DFT results

tetragonal B₂NP [#115], +1% biaxial strain parallel to (001) / GFN1-xTB (tight binding) / E(ε) − E(0): 2.597 meV per atom / mean in-plane stress σ_∥ (positive = tensile): 4.614 GPa
Nb5Mo3 [P4/mmm], -2% biaxial strain in the (100) plane / GGA-PBEsol / volume: 16.2 Å³/atom
orthorhombic Mo₄C₃Si [#25] / GGA-PBEsol / formation enthalpy: -0.01 eV per atom
NbAs2 [C2/m], +1% biaxial strain in the (001) plane / optPBE-vdW / volume: 19.0 Å³/atom; vs experiment: unstrained NbAs2 (C2/m): volume = 18.01 Å³/atom (295 K, diffraction)
Ta2AlC MAX phase [P63/mmc], +1.2% biaxial strain in the (10-10) plane / r²SCAN / softest optical mode frequency at q = 0 (negative if unstable): 62.83 cm⁻¹
orthorhombic Na₂LiTlI₄ [#65], +0.5% biaxial strain parallel to (010) / r²SCAN / static ε_r: 14.5
orthorhombic strontium peroxide (SrO₂) [#71] / r²SCAN / static ε_r: 8.6
monoclinic CaZn₃Se₄ [#6] / r²SCAN / formation enthalpy: -1.07 eV per atom